Computed values

MS-B86bl run on TiAgGa in Amm2, no. 38 finished: calculated band gap = 0.00 eV
DD-r2SCANH run on RbAg2CuS2 in I4/mmm, no. 139 finished: calculated band gap = 1.77 eV
DD-PBE0 run on ordered K0.5Na0.5InBr2 in P2/m, no. 10 finished: calculated band gap = 3.93 eV
MGGAC run on TiS3 (titanium trisulphide) in Cmcm, no. 63, biaxial ε∥ = +1.5%, (010) plane finished: calculated band gap = 0.68 eV; vs measured: unstrained TiS3 (P21/m): band gap 0.9 eV (77 K, photocurrent spectroscopy)
DD-r2SCANH run on Cu2CdSiSTe2Se in Cm, +2.4% shear strain between [100] and [010] finished: calculated band gap = 1.30 eV
GGA-PBEsol run on Sr2ZnMoO6 in I4/m, no. 87 finished: calculated band gap = 2.20 eV; vs measured: band gap 2.7 eV (powder, diffuse reflectance)
GW (G0W0 from r2SCAN) run on Sr2SbSnP in P21/m, no. 11 finished: calculated band gap = 1.04 eV
HSEsol run on NbTaSi2C4 in P3m1, -2.4% uniaxial strain along [11-20] finished: calculated band gap = 0.00 eV
r2SCAN+SOC run on SrRhGe3 in I4mm, at 10 GPa finished: calculated band gap = 0.00 eV
HSE run on La5YIn2N2 in I4/mmm, no. 139 finished: calculated band gap = 0.00 eV
HISS run on BeSiAs2 in Pna21, no. 33 finished: calculated band gap = 1.83 eV
optB88-vdW run on CaCu2Ge2 in I4/mmm, no. 139 finished: calculated band gap = 0.00 eV
optB88-vdW run on Pt6ZnSb in Fm-3m, no. 225 finished: calculated band gap = 0.00 eV
MS0 run on Zr2MgIn in Cmmm finished: calculated band gap = 0.00 eV
DD-r2SCANH run on BiSbIn2S6 in Pm finished: calculated band gap = 1.65 eV
r2SCAN+D3(BJ) run on BiInS3 in R-3, no. 148 finished: calculated band gap = 1.51 eV; vs measured: BiInS3 (Pnma): band gap 1.3 eV (film, 500 nm, optical absorption)
DD-r2SCANH run on ordered KMg0.5Zn0.5AuSe2 in C222, no. 21 finished: calculated band gap = 3.22 eV
HSE run on ordered Ga0.5Al0.5As0.5Sb0.5 in R3m, no. 160, biaxial ε∥ = -1%, (0001) plane finished: calculated band gap = 0.24 eV
r²SCAN run on MgLa2Ga3 in P4/mmm finished: calculated band gap = 0.00 eV
DD-RSH-CAM run on zinc-blende carborundum, shear strain of +2.25% between the [110] and [001] directions finished: calculated band gap = 2.33 eV; vs measured: unstrained SiC (3C, F-43m): band gap 2.2 eV (298 K)
r2SCAN0 run on CsNaSeF6 in P312, no. 149 finished: calculated band gap = 6.79 eV
r2SCAN+SOC run on TaVC in Cm, no. 8 finished: calculated band gap = 0.00 eV
LAK run on ZrSe in P4/nmm, no. 129 finished: calculated band gap = 0.00 eV
AM05 run on ordered Cs0.5Rb0.5LaO2 in P-6m2, no. 187 finished: calculated band gap = 3.07 eV